Calculated properties

## NaCuSnTeSe (Pnma)
r2SCAN meta-GGA results
computed direct gap E_g^dir: 0.90 eV

## Ag1 Ba4 F4 Li1 Na2 Te4 (P-4m2)
HSE06 hybrid DFT results
computed direct gap E_g^dir: 3.04 eV
computed energy gap including spin-orbit interaction: 2.80 eV

## KSiTe2 (P42/n)
r2SCAN+rVV10 results
computed direct gap E_g^dir: 1.79 eV

## RbB5C7N4 (P3m1)
HSE06 hybrid DFT results
computed direct gap E_g^dir: 0.94 eV
computed energy gap including spin-orbit interaction: 0.60 eV

## Tl2Cu7Sn2O12 (C2/m)
r2SCAN+U+rVV10 results
computed direct gap E_g^dir: 1.75 eV

## N5 Tc1 Zn4 (I-4)
HSE06 hybrid DFT results
computed direct gap E_g^dir: 1.98 eV
computed energy gap including spin-orbit interaction: 1.96 eV
density ρ: 5.85 g/cm³
energy relative to the most stable decomposition products: 138 meV per atom

## Ag1 Br6 Cl5 Ga6 (P1)
rev-vdW-DF2 results
computed direct gap E_g^dir: 2.05 eV

## Cs2 Li8 S2 Se3 (I4/mmm)
HSE06 hybrid DFT results
computed direct gap E_g^dir: 3.31 eV
computed energy gap including spin-orbit interaction: 3.20 eV
density ρ: 3.21 g/cm³
energy relative to the most stable decomposition products: 37 meV per atom

## Ag1 Sm1 Te2 (P3m1)
HSE06 hybrid DFT results
remark: 4f levels left out
computed direct gap E_g^dir: 2.24 eV
computed energy gap including spin-orbit interaction: 1.34 eV

## Hf1 K2 Mg1 Te4 (P2/m)
HSE06 hybrid DFT results
computed direct gap E_g^dir: 1.04 eV
computed energy gap including spin-orbit interaction: 0.74 eV

## La1 N1 O5 Si1 Y2 (Cmc21)
HSE06 hybrid DFT results
computed direct gap E_g^dir: 4.93 eV
computed energy gap including spin-orbit interaction: 4.89 eV

## Zn2PdO4 (P4122)
HSE06 hybrid DFT results
computed direct gap E_g^dir: 3.02 eV
computed energy gap including spin-orbit interaction: 2.89 eV

## ScInAl2O6 (P21/m)
HSE06 hybrid DFT results
computed direct gap E_g^dir: 5.14 eV

## In2 O5 Ti1 (Pnma)
HSE06 hybrid DFT results
computed direct gap E_g^dir: 3.77 eV
computed energy gap including spin-orbit interaction: 3.74 eV
density ρ: 6.28 g/cm³
energy relative to the most stable decomposition products: 9 meV per atom
measured: density = 6280 kg/m³

## Ac3FeAl2O9 (P-3m1)
HSE06 hybrid DFT results
computed direct gap E_g^dir: 3.69 eV
density ρ: 8.80 g/cm³
energy relative to the most stable decomposition products: 12 meV per atom

## MgMo3F20 (P-3)
r2SCAN+U+rVV10 results
computed direct gap E_g^dir: 4.11 eV
computed energy gap including spin-orbit interaction: 4.10 eV

## S2 Sb2 Se1 (Pnma)
HSE06 hybrid DFT results
computed direct gap E_g^dir: 0.87 eV
computed energy gap including spin-orbit interaction: 0.70 eV
measured: S2 Sb2 Se1 (alloy, Pnma): band gap = 1.42 eV (film, optical transmission)

## N3 Pb1 Sr4 Ta1 (P21)
r2SCAN meta-GGA results
computed direct gap E_g^dir: 0.71 eV
computed energy gap including spin-orbit interaction: 0.45 eV

## In1 La1 S4 Sr1 (Pmc21)
HSE06 hybrid DFT results
computed direct gap E_g^dir: 2.67 eV
computed energy gap including spin-orbit interaction: 2.62 eV

## Lu2 Te3 (R-3m)
HSE06+D3 results
computed direct gap E_g^dir: 2.18 eV
computed energy gap including spin-orbit interaction: 0.93 eV
density ρ: 7.86 g/cm³
energy relative to the most stable decomposition products: 72 meV per atom
measured: Lu2 Te3 (Fddd): density = 7.8 g/cm³

## B2 O3 (P1)
HSE06 hybrid DFT results
computed direct gap E_g^dir: 7.85 eV

## Li15 Mg3 N7 (P3m1)
HSE06 hybrid DFT results
computed direct gap E_g^dir: 3.40 eV

## In1 Ru2 Ta1 (Fm-3m)
r2SCANh results
computed direct gap E_g^dir: 0.41 eV
density ρ: 13.15 g/cm³
energy relative to the most stable decomposition products: -117 meV per atom

## Ge1 O6 Sn2 (Pbcn)
HSE06 hybrid DFT results
computed direct gap E_g^dir: 3.49 eV
computed energy gap including spin-orbit interaction: 3.48 eV
density ρ: 6.91 g/cm³
energy relative to the most stable decomposition products: 36 meV per atom